Computed values

wolframite TaInO₄ (P2/c)
functional: DD-RSH-CAM with spin-orbit coupling
computed smallest vertical gap relative to the band gap Eg, both from DD-RSH-CAM: 0.17 eV

Tb2Ta2C3 (R-3m)
functional: r2SCAN
E_form: -0.58 eV/atom

CrGeTe₃ (R3̄)
functional: rev-vdW-DF2
volume: 28.0 Å³/atom
observed: volume = 27.36 Å³/atom (270 K, diffraction)

CaMg6Ga2 (P4/mmm)
functional: r2SCAN
rigidity modulus: 26 GPa
Young modulus: 65 GPa